DFT results

With r2SCAN, we obtain for Cu2SrSi (R-3m) an unscreened intraband plasma energy of 5.12 eV, a lowest principal unscreened plasma frequency of 3.32 eV, a lowest plasmon frequency of 2.67 eV, a spectral width of the transmission window above the plasmon of 0.00 eV, a −Re(ε)/Im(ε) at a wavelength of 633 nm of 0.27 and a solar absorptivity of the opaque material of 43 %.
Calculations on La2RuGa2 (C2/m) with r2SCAN yield a distance between the nearest ruthenium and gallium atoms of 2.54 Å, a distance between the nearest lanthanum and ruthenium atoms of 2.95 Å and a distance between the nearest lanthanum and gallium atoms of 3.09 Å.
With r2SCAN, we obtain for PtY2Si3 (Fmmm) an elastic stiffness constant C44 of 63.2 GPa, an elastic stiffness constant C55 of 85.4 GPa and an elastic stiffness constant C66 of 60.7 GPa.
Calculations on Ir3Mg13 (R-3c) with r2SCAN yield a mean Bader atomic volume of magnesium of 8.6 Å^3 and a mean Bader atomic volume of iridium of 66.6 Å^3.
With r²SCAN+rVV10, we obtain for C6H8N2O (P21/c) a V/N of 9 Å³/atom. In the lab, it shows a volume of 9.36 Å³/atom (297 K, diffraction).
Calculations on PdNi3TiZrHfAs4 (Pm) with r2SCAN yield a ⟨q_Bader⟩(Hf) of 1.66 e, a ⟨q_Bader⟩(Zr) of 1.63 e, a ⟨q_Bader⟩(Ti) of 1.47 e, a ⟨q_Bader⟩(Ni) of -0.18 e, a ⟨q_Bader⟩(Pd) of -0.58 e and a ⟨q_Bader⟩(As) of -0.91 e.
Calculations on NiPd2Pt (P4/mmm) with r2SCAN yield an imaginary part of the interband dielectric function at 3 eV of 11 and an imaginary part of the interband dielectric function at 5 eV of 4.4.
With r²SCAN+rVV10, we obtain for FeSrSi (P4/nmm) a main component V_zz of the EFG tensor at Sr of -2.40 ×10²¹ V/m², an asymmetry parameter η of the Sr EFG tensor of 0.02, a Sr quadrupolar coupling constant C_Q (absolute value) of 17.7 MHz, a highest NQR transition frequency for Sr of 2.95 MHz, a main component V_zz of the EFG tensor at Fe of 1.86 ×10²¹ V/m² and an asymmetry parameter η of the Fe EFG tensor of 0.64.